When zinc metastannate (space group C2/m) is calculated with r2SCAN meta-GGA (remark: doubtful: it includes the strain energy of another functional's geometry), the heat of formation is -1.68 eV/atom.
We ran DFT (PBEsol) on hexagonal diiron phosphide and found that its electronic density of states near the Fermi level (within about 0.4 eV) is 0.982 states/eV per atom, its spin polarization ratio near the Fermi energy is -49.21 % and its largest atomic spin magnetic moment is 2.142 Bohr magnetons. Experiment gives Fe2P (P-62m) an ordered moment of 1.7 μB (single crystal, for Fe, 77 K, polarized neutron diffraction at liquid-nitrogen temperature).